Simulation summary

Ti₂HfCN₂ (Imm2) by PET-OMAD-S (machine-learned potential) (remark: without LO-TO splitting) -> highest zone-center phonon frequency 684 cm⁻¹
CrCoSe2 (P-31m) by DFT (PBEsol) (remark: doubtful) -> volume 16 Å³ per atom
NbRh₂Al₃ (P4/mmm) by PET-MAD-S 1.6 (machine-learned potential) -> elastic constant C44 115.0 GPa, Poisson's ratio (Hill average) 0.272, longitudinal speed of sound in a polycrystal 6.266 km/s, transverse speed of sound in a polycrystal 3.505 km/s, elastic Debye temperature 477.2 K
gamma-TiCu, ε_biax = -1.2% in the (100) plane by GAM -> volume 15 Å³ per atom [measured: unstrained TiCu (P4/nmm): volume = 14.22 Å³/atom (diffraction)]
Ti8Mo2NiPt (I4/mmm), -0.75% biaxial strain in the (100) plane by DFT (PBEsol) (remark: without LO-TO splitting) -> highest zone-center phonon frequency 297 cm⁻¹
CaAlSbO (P6₃mc) by r2SCAN meta-GGA -> lowest optical phonon at the zone centre (negative if imaginary) 57.45 cm⁻¹, mean lattice thermal conductivity at 300 K 3.649 W/(m K), lattice thermal conductivity across the c axis at 300 K 3.811 W/(m K), lattice thermal conductivity along the c axis at 300 K 3.325 W/(m K), mean lattice thermal conductivity at 300 K with a single isotope of each element 3.663 W/(m K)
HfRhCuSi2 (F222) by AM05 -> volume 14 Å³ per atom
Al5P4Sb (R3m) by DFT (PBEsol) -> formation energy -0.4 eV per atom
Ca₂MgTe₃ (P3̄m1) by DFT-LDA -> volume 28 Å³ per atom
InAlPAs (P3m1) by DFT (PBEsol) -> bulk modulus 69 GPa
SrSi2-type BaSi₂, [001] axis strained uniaxially by +0.5% by HSE06 hybrid DFT -> density 4.233 g/cm³, mean distance to the nearest neighbour 2.755 Å, shortest distance from Ba to its first shell of neighbours 3.376 Å, longest distance from Ba to its first shell of neighbours 3.415 Å, mean transverse strain -0.143 % [measured: unstrained BaSi2 (orthorhombic BaSi2 type, Pnma): density = 3.68 g/cm³]
Cs₂AgSb (Cmcm) by HSE06 hybrid DFT -> theoretical band gap 1.7 eV
Cu2HgSnTe4 (I-42m), +0.75% shear strain between [110] and [001] by HSE06 hybrid DFT -> theoretical band gap 0.4 eV
Mg₃Zn₄O₇ (R3m), ε_biax = +1% in the (0001) plane by HISS -> theoretical band gap 3.9 eV
RhCu₂Al₃ (P3̄m1) by r2SCAN+SOC -> volume 13 Å³ per atom
zincblende ZnS (F4̄3m) by AFQMC -> bulk modulus 84 GPa [measured: bulk modulus = 76.9 GPa (sphalerite)]
In₃BN₂SbP (Cm) by r2SCAN meta-GGA -> mean distance from the B site to its first shell of neighbours 1.521 Å
BaLu2O4 (Cmcm) by DFT (PBEsol) (remark: without LO-TO splitting) -> highest zone-center phonon frequency 590 cm⁻¹
Pt₄S₇Te (R3m) by HSE06 hybrid DFT -> formation energy -0.5 eV per atom
Be3Zn3S5Se (P3m1), +2% biaxial strain in the (0001) plane by r2SCAN meta-GGA (remark: without LO-TO splitting) -> highest zone-center phonon frequency 625 cm⁻¹
Rh₂In₃ (P3̄m1) by DFT (PBEsol) -> resistivity at 300 K 15 μΩ cm
In₂Ga₂AlSb₅ (R3m) by r2SCAN meta-GGA -> volume 31 Å³ per atom
Pd2In3 (P-3m1), -1.2% uniaxial strain along [0001] by DFT (PBEsol) -> lowest optical phonon at the zone centre (negative if imaginary) 90.49 cm⁻¹
Li3LaSb2 (P-3m1) by DFT (PBEsol) -> volume 22 Å³ per atom
CaNbO3 (R-3c) by r2SCAN meta-GGA -> formation energy -3.1 eV per atom
MgHfIrAl (F4̄3m) by RPA@r2SCAN -> formation energy -0.7 eV per atom
Sc₄InAl₃N₈ (R3m) by PET-MAD-S 1.6 (machine-learned potential) -> volume 10 Å³ per atom
In₃GaTeSeS₂ (Cm) by r2SCAN+D3(BJ) -> formation energy -0.6 eV per atom
B2 CoAl (Pm3̄m), ε_biax = +1% in the (111) plane by DFT-LDA -> lowest optical phonon at the zone centre (negative if imaginary) 333.6 cm⁻¹
HgHfF₆ (R3̄) by HSE06 hybrid DFT -> theoretical smallest direct gap 6.503 eV, shear modulus (Hill average) 10.93 GPa, Young's modulus (Hill average) 25.57 GPa, elastic constant C11 26.33 GPa, elastic constant C12 -2.01 GPa, elastic constant C13 11.50 GPa
WRu₂Ir (P4/mmm) by DFT (PBEsol) -> lowest optical phonon at the zone centre (negative if imaginary) 98.07 cm⁻¹, resistivity from phonons at 300 K (in the basal plane) 10.38 μΩ cm, resistivity from phonons at 300 K (along c) 10.69 μΩ cm, electron-phonon coupling constant λ 0.409, electrons' mean free path at 300 K 8.579 nm
Y₂ZnFe₃ (R3̄m) by DFT (PBEsol) -> formation energy -0.1 eV per atom